Relaxed structures from a DFT study of Y on B's site in BP (F-43m); Y relaxed off the site

They can include metastable forms, forms that only their symmetry keeps from distorting, and reference structures, such as a clean host or a free molecule. Many lattices were held, and may come from another functional.

A supercell with the defect (31 B, 32 P and 1 Y atoms, charge +2), relaxed in r2SCAN:
64
Lattice="0 9.0641 0 -9.0641 0 0 0 0 9.0641" pbc="T T T"
Y -0.338 0.336 0.613
P -3.395 1.099 1.113
P -5.605 3.44 1.132
P -1.1 3.394 1.113
P -7.911 5.65 1.121
P -3.44 5.605 1.132
P -5.65 7.91 1.121
P -7.45 1.527 1.464
P -1.529 7.448 1.465
B -9.011 2.328 2.325
B -4.5 2.255 2.258
B -6.782 4.536 2.27
B -2.255 4.5 2.258
B -9.028 6.737 2.292
B -4.537 6.781 2.27
B -6.737 9.028 2.292
B -2.328 9.01 2.325
P -5.622 1.135 3.433
P -1.105 1.105 3.414
P -3.387 3.386 3.394
P -1.136 5.621 3.433
P -5.664 5.663 3.406
P -7.929 7.928 3.408
P -7.905 3.449 3.458
P -3.45 7.904 3.458
B -6.778 2.266 4.541
B -2.258 2.257 4.513
B -4.523 4.522 4.524
B -6.796 6.795 4.534
B -2.266 6.777 4.541
B -9.05 9.049 4.542
B -9.044 4.556 4.556
B -4.557 9.043 4.556
P -3.428 1.125 5.624
P -1.126 3.427 5.624
P -7.911 1.127 5.658
P -5.653 3.402 5.669
P -7.931 5.684 5.678
P -3.402 5.652 5.669
P -5.685 7.931 5.678
P -1.128 7.91 5.658
B -9.027 2.315 6.717
B -2.316 9.027 6.717
B -4.519 2.26 6.786
B -6.788 4.543 6.785
B -2.26 4.518 6.786
B -9.057 6.803 6.808
B -4.543 6.787 6.785
B -6.804 9.056 6.808
P -1.313 1.313 7.609
P -5.645 1.124 7.911
P -7.919 3.417 7.908
P -3.409 3.408 7.923
P -1.124 5.644 7.911
P -5.666 5.665 7.926
P -3.417 7.918 7.908
P -7.928 7.928 7.95
B -6.708 2.334 8.993
B -2.271 2.271 9.023
B -9.047 4.529 9.05
B -4.533 4.533 9.027
B -2.335 6.707 8.993
B -4.53 9.047 9.05
B -6.786 6.786 9.053

A supercell with the defect (107 B, 108 P and 1 Y atoms, charge +2), relaxed in r2SCAN:
216
Lattice="0 13.5962 0 -13.5962 0 0 0 0 13.5962" pbc="T T T"
B -11.268 2.292 0.009
B -6.799 2.265 0
B -4.565 4.563 0.006
B -11.328 6.799 0.001
B -6.805 6.802 0.001
B -2.269 6.798 0.001
B -4.553 9.041 0.001
B -9.059 9.055 0.002
B -0.002 9.058 0.003
B -11.32 11.312 0.007
B -6.801 11.321 0.001
B -9.056 13.589 0.009
Y -0.143 0.711 0.144
P -7.921 1.128 1.138
P -3.412 1.115 1.12
P -5.669 3.4 1.133
P -1.115 3.415 1.116
P -12.457 5.677 1.14
P -7.92 5.674 1.141
P -3.402 5.666 1.132
P -10.193 7.928 1.137
P -5.672 7.917 1.135
P -1.135 7.929 1.136
P -12.459 10.184 1.139
P -7.924 10.184 1.137
P -3.432 10.161 1.13
P -10.17 12.439 1.141
P -5.67 12.452 1.135
P -10.139 3.453 1.155
P -1.231 12.283 1.232
P -11.968 1.461 1.608
B -13.559 2.313 2.344
B -9.034 2.269 2.28
B -4.53 2.264 2.263
B -6.792 4.534 2.27
B -2.27 4.522 2.271
B -11.317 4.554 2.279
B -9.056 6.801 2.27
B -4.531 6.794 2.271
B 0 6.798 2.27
B -11.326 9.055 2.271
B -6.793 9.056 2.27
B -2.268 9.055 2.269
B -13.587 11.269 2.313
B -9.048 11.313 2.276
B -4.535 11.322 2.266
B -6.794 13.59 2.27
B -2.278 13.568 2.279
B -11.226 13.511 2.376
P -5.662 1.125 3.401
P -1.119 1.115 3.413
P -7.914 3.406 3.412
P -3.398 3.389 3.399
P -10.185 5.681 3.413
P -5.661 5.663 3.402
P -1.131 5.666 3.403
P -12.462 7.927 3.408
P -7.927 7.931 3.405
P -3.402 7.926 3.403
P -10.193 10.187 3.406
P -5.664 10.189 3.403
P -1.129 10.161 3.433
P -12.46 12.433 3.435
P -7.917 12.452 3.409
P -3.415 12.458 3.416
P -10.117 1.138 3.483
P -12.44 3.464 3.468
B -6.788 2.263 4.536
B -2.261 2.264 4.531
B -9.059 4.531 4.538
B -4.53 4.528 4.531
B -11.327 6.801 4.542
B -6.796 6.794 4.535
B -2.27 6.794 4.532
B -9.061 9.058 4.539
B -4.532 9.058 4.533
B -6.793 11.318 4.539
B -2.265 11.322 4.536
B -13.585 13.585 4.547
B -4.541 13.588 4.542
B -11.316 2.272 4.567
B -0.005 4.563 4.566
B 0 9.041 4.554
B -11.322 11.31 4.553
B -9.016 13.57 4.584
P -12.457 1.129 5.679
P -7.912 1.138 5.686
P -3.4 1.125 5.663
P -10.185 3.408 5.686
P -5.663 3.399 5.664
P -1.133 3.399 5.67
P -12.456 5.68 5.686
P -7.928 5.666 5.671
P -3.401 5.663 5.662
P -10.194 7.931 5.674
P -5.666 7.928 5.667
P -1.134 7.917 5.673
P -12.463 10.181 5.68
P -7.931 10.191 5.671
P -3.402 10.189 5.665
P -10.191 12.451 5.684
P -5.668 12.456 5.669
P -1.134 12.452 5.671
B -9.059 2.265 6.808
B -4.535 2.263 6.789
B 0.001 2.265 6.8
B -11.327 4.538 6.807
B -6.798 4.528 6.799
B -2.269 4.534 6.793
B -9.063 6.795 6.803
B -4.534 6.794 6.797
B 0 6.802 6.806
B -11.328 9.056 6.809
B -6.799 9.057 6.8
B -2.269 9.056 6.794
B -9.061 11.318 6.809
B -4.538 11.318 6.794
B 0 11.321 6.802
B -11.327 13.59 6.806
B -6.798 13.581 6.799
B -2.269 13.59 6.795
P -10.194 1.128 7.934
P -5.685 1.138 7.913
P -1.137 1.128 7.922
P -12.462 3.401 7.928
P -7.934 3.401 7.935
P -3.411 3.406 7.915
P -10.196 5.667 7.94
P -5.67 5.666 7.929
P -1.14 5.674 7.921
P -12.464 7.926 7.939
P -7.934 7.929 7.935
P -3.404 7.931 7.928
P -10.199 10.191 7.94
P -5.67 10.191 7.932
P -1.136 10.184 7.925
P -12.464 12.455 7.932
P -7.93 12.457 7.931
P -3.408 12.452 7.918
B -2.279 2.269 9.035
B -13.588 4.557 9.039
B -2.275 11.313 9.049
B -4.583 13.57 9.017
B -11.332 2.266 9.062
B -6.807 2.265 9.06
B -9.066 4.531 9.067
B -4.537 4.531 9.06
B -11.328 6.797 9.071
B -6.802 6.795 9.064
B -2.269 6.801 9.057
B -9.067 9.058 9.068
B -4.538 9.058 9.062
B -0.001 9.055 9.06
B -11.331 11.327 9.068
B -6.808 11.318 9.062
B -9.055 13.591 9.056
B -0.008 13.589 9.057
P -3.482 1.138 10.118
P -1.154 3.453 10.14
P -12.462 1.12 10.181
P -7.933 1.128 10.195
P -10.197 3.391 10.198
P -5.685 3.408 10.186
P -12.465 5.667 10.199
P -7.939 5.667 10.197
P -3.412 5.681 10.186
P -10.201 7.933 10.202
P -5.673 7.931 10.195
P -1.136 7.928 10.194
P -12.471 10.188 10.191
P -7.939 10.191 10.2
P -3.405 10.187 10.194
P -1.14 12.439 10.171
P -10.182 12.464 10.183
P -5.683 12.451 10.192
B -2.375 13.511 11.227
B -9.061 2.266 11.333
B -4.566 2.272 11.317
B -0.008 2.292 11.269
B -11.326 4.522 11.327
B -6.806 4.538 11.328
B -2.278 4.554 11.318
B -9.07 6.797 11.329
B -4.541 6.801 11.328
B 0 6.799 11.329
B -11.334 9.064 11.335
B -6.808 9.056 11.329
B -2.27 9.055 11.327
B -9.067 11.327 11.332
B -4.552 11.31 11.323
B -0.006 11.312 11.321
B -11.309 13.584 11.31
B -6.805 13.59 11.328
P -1.607 1.461 11.969
P -3.467 3.464 12.441
P -12.418 12.422 12.418
P -10.18 1.12 12.463
P -5.678 1.129 12.458
P -12.476 3.407 12.477
P -7.927 3.401 12.463
P -10.198 5.667 12.466
P -5.685 5.68 12.457
P -1.139 5.677 12.458
P -12.464 7.931 12.465
P -7.938 7.926 12.465
P -3.407 7.927 12.463
P -10.19 10.188 12.472
P -5.679 10.181 12.464
P -1.138 10.184 12.46
P -3.434 12.433 12.461
P -7.931 12.455 12.465
B -2.343 2.313 13.56
B -13.593 4.55 13.594
B -9.038 4.557 13.589
B -2.312 11.269 13.588
B -4.546 13.585 13.586

A supercell with the defect (31 B, 32 P and 1 Y atoms, charge +2), relaxed in HSE06 with r2SCAN's correction to the forces for the k-mesh:
64
Lattice="0 9.0329 0 -9.0329 0 0 0 0 9.0329" pbc="T T T"
Y -0.292 0.091 0.738
P -3.384 1.106 1.111
P -5.587 3.443 1.118
P -1.118 3.395 1.104
P -7.892 5.64 1.107
P -3.445 5.592 1.111
P -5.639 7.898 1.105
P -7.476 1.548 1.378
P -1.664 7.323 1.594
B -6.741 0.008 2.243
B -4.497 2.258 2.241
B -6.767 4.53 2.249
B -2.264 4.497 2.238
B -9.008 2.314 2.276
B -9.002 6.74 2.267
B -4.536 6.774 2.255
B -2.345 8.999 2.341
P -5.621 1.146 3.41
P -1.113 1.114 3.408
P -7.885 3.431 3.424
P -3.387 3.384 3.38
P -1.159 5.617 3.417
P -5.656 5.652 3.387
P -7.913 7.928 3.39
P -3.47 7.888 3.466
B -9.026 0.005 4.529
B -4.558 0.011 4.543
B -6.764 2.268 4.513
B -2.258 2.268 4.496
B -9.024 4.542 4.52
B -4.515 4.522 4.5
B -6.775 6.792 4.501
B -2.271 6.775 4.535
P -7.893 1.139 5.645
P -3.405 1.128 5.618
P -5.638 3.397 5.642
P -1.122 3.418 5.607
P -7.909 5.67 5.635
P -1.13 7.902 5.648
P -3.398 5.637 5.653
P -5.671 7.919 5.658
B -2.284 0.01 6.715
B -9.006 2.327 6.696
B -6.765 4.548 6.744
B -6.784 0.01 6.783
B -4.501 2.265 6.752
B -2.254 4.51 6.76
B -9.028 6.783 6.764
B -4.524 6.784 6.757
P -1.191 1.251 7.708
P -5.624 1.134 7.878
P -7.898 3.427 7.863
P -3.384 3.383 7.896
P -5.637 5.648 7.888
P -1.122 5.634 7.879
P -7.883 7.873 7.905
P -3.4 7.918 7.876
B -6.677 2.367 8.934
B -4.514 0.001 9.015
B -2.251 2.263 8.997
B -9.023 4.526 9.012
B -4.51 4.52 8.971
B -2.314 6.717 8.951
B -6.748 6.759 9.008

A supercell with the defect (31 B, 32 P and 1 Y atoms, charge +2), relaxed in HSE06 with r2SCAN's correction to the forces for the k-mesh:
64
Lattice="0 9.0329 0 -9.0329 0 0 0 0 9.0329" pbc="T T T"
Y -0.248 0.25 0.694
P -3.39 1.105 1.108
P -5.59 3.44 1.118
P -1.107 3.387 1.108
P -7.893 5.637 1.109
P -3.442 5.587 1.118
P -5.639 7.89 1.109
P -7.413 1.579 1.475
P -1.582 7.411 1.475
B -4.493 2.26 2.241
B -2.257 4.496 2.241
B -8.994 2.332 2.313
B -6.767 4.531 2.255
B -9.012 6.74 2.26
B -4.529 6.769 2.255
B -6.737 9.015 2.26
B -2.329 8.997 2.313
P -5.619 1.148 3.414
P -1.112 1.109 3.407
P -7.886 3.448 3.448
P -3.385 3.382 3.38
P -1.151 5.616 3.414
P -5.654 5.651 3.389
P -7.919 7.916 3.392
P -3.451 7.883 3.448
B -6.764 2.27 4.524
B -2.259 2.262 4.495
B -4.515 4.518 4.503
B -9.027 4.554 4.533
B -6.781 6.784 4.506
B -2.267 6.767 4.524
B -9.028 9.031 4.528
B -4.552 9.029 4.533
P -7.895 1.131 5.644
P -3.418 1.124 5.608
P -5.638 3.396 5.648
P -1.127 3.415 5.608
P -3.398 5.636 5.648
P -1.134 7.892 5.644
P -7.914 5.672 5.652
P -5.674 7.911 5.652
B -9.013 2.313 6.698
B -2.31 9.016 6.698
B -6.785 0.002 6.779
B -4.504 2.26 6.759
B -6.771 4.537 6.753
B -2.257 4.507 6.759
B -4.534 6.774 6.753
B 0 6.787 6.779
P -1.251 1.248 7.659
P -5.631 1.126 7.881
P -7.905 3.412 7.873
P -3.388 3.385 7.898
P -5.646 5.643 7.891
P -1.128 5.628 7.881
P -7.89 7.887 7.916
P -3.415 7.902 7.873
B -6.69 2.343 8.947
B -2.341 6.692 8.947
B -2.254 2.257 8.997
B -9.024 4.521 9.014
B -4.515 4.518 8.981
B -6.756 6.759 9.012
B -4.519 9.027 9.014

A supercell with the defect (31 B, 32 P and 1 Y atoms, charge +2), relaxed in PBEsol with r2SCAN's correction to the forces for the k-mesh:
64
Lattice="0 9.0421 0 -9.0421 0 0 0 0 9.0421" pbc="T T T"
Y -8.838 8.343 0.432
P -3.41 1.157 1.127
P -1.158 3.408 1.131
P -5.594 3.473 1.144
P -7.944 5.631 1.116
P -5.679 7.96 1.102
P -7.773 1.458 1.235
P -3.377 5.708 1.246
P -1.76 7.378 1.619
B -6.798 0.076 2.243
B -2.361 0.046 2.318
B -4.531 2.279 2.264
B -0.034 2.361 2.3
B -2.263 4.507 2.302
B -6.787 4.557 2.265
B -0.063 6.675 2.348
B -4.585 6.859 2.297
P -5.662 1.144 3.399
P -1.146 1.148 3.386
P -7.923 3.434 3.417
P -3.417 3.392 3.412
P -5.674 5.677 3.398
P -7.971 7.942 3.379
P -1.162 5.573 3.498
P -3.491 7.981 3.477
B -0.027 0.03 4.514
B -6.788 2.288 4.506
B -2.266 2.282 4.523
B -4.536 4.552 4.517
B -6.8 6.827 4.497
B -2.301 6.806 4.531
B -4.538 0.089 4.554
B -0.001 4.508 4.575
P -7.931 1.164 5.632
P -5.655 3.408 5.645
P -7.897 5.644 5.619
P -1.164 7.944 5.639
P -5.628 7.951 5.605
P -3.388 1.166 5.67
P -1.127 3.371 5.675
P -3.406 5.662 5.663
B -6.724 0.091 6.698
B -0.04 6.784 6.712
B -2.254 0.061 6.78
B -4.51 2.31 6.776
B -0.008 2.271 6.787
B -2.264 4.527 6.766
B -6.771 4.551 6.77
B -4.528 6.814 6.765
P -7.579 7.648 7.486
P -5.631 1.181 7.898
P -7.912 3.419 7.882
P -3.364 3.397 7.927
P -5.604 5.638 7.902
P -1.119 5.636 7.881
P -3.411 7.964 7.872
P -1.081 1.118 7.96
B -2.222 6.843 8.898
B -4.527 0.036 9.027
B -2.255 2.262 9.038
B -6.715 2.385 8.983
B -0.014 4.52 9.025
B -4.469 4.559 9.014
B -6.746 6.758 9.007

A supercell with the defect (31 B, 32 P and 1 Y atoms, charge +2), relaxed in PBEsol with r2SCAN's correction to the forces for the k-mesh:
64
Lattice="0 9.0421 0 -9.0421 0 0 0 0 9.0421" pbc="T T T"
B -6.802 6.805 0
Y -0.503 0.506 0.414
P -3.396 1.103 1.107
P -1.106 3.394 1.107
P -7.896 5.638 1.132
P -5.641 7.893 1.132
P -5.612 3.418 1.161
P -3.421 5.609 1.161
P -7.485 1.405 1.416
P -1.408 7.482 1.416
B -4.491 2.243 2.266
B -8.986 2.299 2.292
B -6.77 4.524 2.269
B -2.24 4.493 2.266
B -8.997 6.684 2.333
B -4.521 6.773 2.269
B -6.682 8.999 2.333
B -2.297 8.989 2.292
P -5.59 1.114 3.448
P -1.098 1.096 3.388
P -7.892 3.425 3.434
P -3.38 3.377 3.392
P -5.649 5.646 3.406
P -1.116 5.588 3.448
P -7.9 7.897 3.408
P -3.427 7.89 3.434
B -2.243 2.246 4.494
B -6.761 2.258 4.521
B -4.511 4.513 4.515
B -6.773 6.775 4.534
B -2.255 6.764 4.521
B -9.024 9.027 4.523
B -9.013 4.531 4.553
B -4.528 9.015 4.553
P -7.892 1.118 5.643
P -3.418 1.125 5.613
P -1.128 3.415 5.613
P -1.121 7.889 5.643
P -5.651 3.394 5.654
P -3.397 5.648 5.654
P -7.908 5.664 5.675
P -5.666 7.906 5.675
B -8.988 2.308 6.711
B -2.305 8.991 6.711
B -4.519 2.264 6.765
B -6.77 4.534 6.779
B -2.262 4.522 6.765
B -9.03 6.792 6.791
B -4.531 6.772 6.779
B -6.789 9.033 6.791
P -1.484 1.481 7.456
P -5.637 1.12 7.889
P -7.901 3.412 7.904
P -3.448 3.446 7.896
P -1.122 5.634 7.889
P -5.681 5.678 7.924
P -3.414 7.899 7.904
P -7.954 7.951 7.943
B -6.714 2.303 8.981
B -2.325 2.327 8.995
B -9.027 4.528 9.029
B -4.55 4.552 9.019
B -2.3 6.717 8.981
B -4.526 9.03 9.029
